WC gives Pt7Cu in Fm-3m (at 10 GPa) an average DOS within approximately ±0.2 eV of the Fermi level of 1.139 states/eV per atom. HSE06@PBE predicts that GaAl3As2P2 in Pm has a calculated smallest valence-to-conduction band gap at the same k-point of 2.126 eV. PET-OMat-S (machine-learned potential) predicts that Ti2NbCu6Al3 in P4/mmm (-1.5% biaxial strain in the (001) plane, other dimensions held) has an energy relative to the unstrained structure of 5.583 meV atom⁻¹ and an average in-plane stress (tensile positive) of -4.412 GPa. HSE06+D3 predicts that α-O in C2/m (at 4.5 GPa) has a net magnetization of 1.0 μ_B/atom. SevenNet-0 (machine-learned potential) gives NaAlSSe in R3m a K_0 of 59 GPa. DFT-HSE06 predicts that NbRu2Al3 in P4/mmm (+1.12% shear strain between [001] and [100]) has an average DOS within approximately ±0.2 eV of the Fermi level of 0.328 states/eV per atom. r²SCAN+rVV10 gives Mg2Hg2SSe3 in R3m a ΔH_f of -0.8 eV per atom. MN15 predicts that Ge5Se3Te2 in C2/m (at 1.5 GPa) has a calculated smallest valence-to-conduction band gap at the same k-point of 1.477 eV. AM05 gives Mg3ZnAl2P2N8 in P1 (remark: doubtful: it includes the strain energy of another functional's geometry) a ΔH_f of -1.1 eV per atom. DFT-PBEsol predicts that Ni5Si in Cmmm has a volume per atom of 10 Å3/atom. DFT (LDA) gives cubic KTaO3 (-1% biaxial strain in the (110) plane) (remark: doubtful) a hole conductivity effective mass (directional harmonic mean) of 1.378 mₑ. DFT-HSE06 gives BaBi2Al2O7 in R32 a calculated smallest valence-to-conduction band gap at the same k-point of 4.777 eV. DFT-HSE06 predicts that ScVTa2O8 in P2 (-1.5% biaxial strain in the (001) plane) has a net magnetization of 0.2 μ_B/atom. r²SCAN+rVV10 predicts that Hf2MoS6 in R-3 (at 2 GPa) has an electron spin polarization in an energy window around E_F of 99.46 % and a maximum site-projected spin moment of 1.606 Bohr magnetons. DFT-PBEsol gives Ta2CoAg in Pmm2 (on the lattice of Mo2CoAg) an average nearest-neighbor distance of 2.662 Å and a mean bond length between the Ta site and its 12 nearest neighbours of 2.721 Å. PBEsol+DMFT predicts that Rh3Co in Pm-3m (+0.75% uniaxial strain along [110]) has a maximum long-time d-shell magnetic moment in the paramagnetic phase of 0.838 Bohr magnetons, a largest equal-time local magnetic moment of any d shell of 1.695 Bohr magnetons and a quasiparticle mass renormalisation of 1.622. r²SCAN-L gives LaZnAl2Ga in I4mm a volume per atom of 20 Å3/atom. vdW-DF3-opt2 predicts that Rn in P6_3/mmc has a hole conductivity effective mass (directional harmonic mean) of 1.104 mₑ, an isotropic shear modulus μ (Hill approximation) of 2.43 GPa, an E_Hill of 6.14 GPa, an elastic stiffness coefficient c11 of 7.82 GPa and an elastic stiffness coefficient c12 of 3.19 GPa. DFT-r2SCAN gives RuCo2PdNi4 in P-4m2 (remark: doubtful) a ΔH_f of 0.1 eV per atom. MACE-MPA-0 (machine-learned potential) gives HfZr2Co9 in R-3m an isotropic shear modulus μ (Hill approximation) of 58.49 GPa, an E_Hill of 158.2 GPa, an elastic stiffness coefficient c11 of 260.0 GPa, an elastic stiffness coefficient c12 of 150.9 GPa, an elastic stiffness coefficient c13 of 124.2 GPa and an elastic stiffness coefficient c33 of 286.1 GPa. DFT-PBEsol predicts that DyPdCu3Au in R3m has a calculated bandgap energy of 0.0 eV. DFT-r2SCAN predicts that SrPtCuGa2 in P4/nmm (+1.5% biaxial strain in the (001) plane, other dimensions held) (remark: doubtful) has an average DOS within approximately ±0.2 eV of the Fermi level of 0.458 states/eV per atom. DFT-HSE06 gives FeSi-type PtAl (+0.5% uniaxial strain along [110]) a volume per atom of 14 Å3/atom. HISS predicts that C7F5N in Pc has a calculated smallest valence-to-conduction band gap at the same k-point of 5.310 eV. DFT-HSE06 gives fct CoPt (+1.12% shear strain between [100] and [001]) (remark: doubtful: it relaxed to a cell whose proportions differ from the given one's by over 8%) an average DOS within approximately ±0.2 eV of the Fermi level of 0.295 states/eV per atom, an electron spin polarization in an energy window around E_F of -25.79 %, a maximum site-projected spin moment of 2.494 Bohr magnetons, an energy relative to the unstrained structure of -3.867 meV atom⁻¹ and a shearing stress (τ) of 0.495 GPa. Measurements on CoPt (P4/mmm) find an ordered moment of 1.7 μB (for Co, on a powder). DFT-PBEsol predicts that Ru3Pd3Al5Ga in Cmm2 has a ΔH_f of -0.8 eV per atom. DFT-r2SCAN gives D022 VPd3 in I4/mmm a unit-cell parameter a of 3.856 Å, a c lattice constant of 7.784 Å, a mass per unit volume of 10.62 g/cm^3 and an average nearest-neighbor distance of 2.726 Å. In the lab, VPd3 (I4/mmm) shows a = 3.847, c = 7.753 Å (D022). DFT-PBEsol predicts that Ni5Ge in C2/m has a ΔH_f of -0.2 eV per atom. DFT-PBEsol gives Fe2Pd7 in Fmmm (no spin) a unit-cell parameter a of 3.737 Å, a b-axis length of 11.42 Å, a c lattice constant of 11.49 Å, a mass per unit volume of 11.60 g/cm^3 and an average nearest-neighbor distance of 2.534 Å. HSE03 predicts that Ir7Sn in Fm-3m has an average DOS within approximately ±0.2 eV of the Fermi level of 0.562 states/eV per atom. LAK gives Cs2HfBr5I in I4mm (-2% biaxial strain in the (110) plane) (remark: doubtful) an effective mass of electrons of 1.56 mₑ. PET-OMAD-S (machine-learned potential) gives Ag2Au6InSb in C2 a ΔH_f of 0.0 eV per atom.